Calculated properties

Crystal  Symmetry  System  Functional  Remark  Volume [Å³/atom]  lab value
indium nitride (InN)  -  -0.75% uniaxial deformation along [1-100]  r2SCAN meta-GGA  -  16  unstrained InN (P63mc): volume = 15.39 Å³/atom (diffraction)
manganese cobalt germanide (MnCoGe)  P6_3/mmc  +2% isotropic strain within the (0001) plane  r2SCAN meta-GGA  doubtful  13  -
BiSb3Te6  R3m  -2.4% uniaxial strain along [1-100]  PBE+D3(BJ)  -  32  -
Ga2PSb  R3m  -  DFT (PBEsol)  -  24  -
ordered Cd0.25Zn0.75Se0.25Te0.75  P3m1  external pressure of 4.5 GPa  Stillinger-Weber (force field)  -  26  -
Li2CdSn  P-6m2  -  r2SCAN meta-GGA  -  21  -
ordered Sn0.25Ge0.25Si0.5O2  Pm  +1% isotropic strain within the (001) plane  DFT (PBEsol)  -  9  -
CoAl3 intermetallic  P4/mmm  +0.8% isotropic strain within the (001) plane  r2SCAN meta-GGA  -  14  -